Calculated properties

When rock-salt SrS (at 6 GPa) is calculated with PBE, the theoretical energy band gap is 2.3 eV. In the lab, SrS (Fm-3m) at ambient pressure shows a band gap of 4.1 eV.
When Ti2InB (space group P63/mmc) is calculated with LDA (VWN), the theoretical energy band gap is 0.0 eV.
When wurtzite GaN (-3% uniaxial strain along [0001]) is calculated with PBE+rVV10L, the theoretical energy band gap is 1.8 eV. Experiment gives unstrained GaN (wurtzite, P63mc) a band gap of 3.5 eV.
We ran PW91 on L12 TiRh₃ and found that its theoretical energy band gap is 0.0 eV. In the lab, TiRh3 (Pm-3m) shows a band gap of 0 eV (a metal, no gap).
When LaSnPb₂ intermetallic (space group P4/mmm, No. 123) is calculated with LDA, the theoretical energy band gap is 0.0 eV.
When Ag (space group Fm3̄m, No. 225) (at 15 GPa) is calculated with SCC-DFTB (tight binding), the theoretical energy band gap is 0.0 eV. Experimentally, Ag (Fm-3m) at ambient pressure has a band gap of 0 eV (a metal, no gap).
We ran LAK on CrMo₃ intermetallic (space group Fm3̄m, No. 225) and found that its theoretical energy band gap is 0.0 eV.
When rock-salt SrTe (+2.4% biaxial strain in the (110) plane) is calculated with PBE0@PBE, the theoretical energy band gap is 3.0 eV. Measurements on unstrained SrTe (Fm-3m) find a smallest direct gap of 3.6 eV (optical spectroscopy).
We ran PBE0 on AlB2N2P (space group P3m1) (+1.5% biaxial strain in the (0001) plane) and found that its theoretical energy band gap is 1.8 eV.
When InGaN₂ (indium gallium nitride) (space group R3̄m, No. 166) (+3% uniaxial strain along [0001]) is calculated with HSE06@PBE, the theoretical energy band gap is 1.4 eV. Measurements on In0.5Ga0.5N (alloy, wurtzite, P63mc) find a band gap of 1.75 eV (film, 295 K, optical absorption).
When ZnTe (zinc telluride) (space group F4̄3m, No. 216) is calculated with HSE06, the theoretical energy band gap is 2.3 eV. Experimentally, it has a band gap of 2.28 eV (cubic, 300 K, direct).
When NaCl-type CaSe (+2.25% uniaxial strain along [001]) is calculated with HSE06, the theoretical energy band gap is 3.1 eV. Experimentally, unstrained CaSe (Fm-3m) has a band gap of 3.85 eV.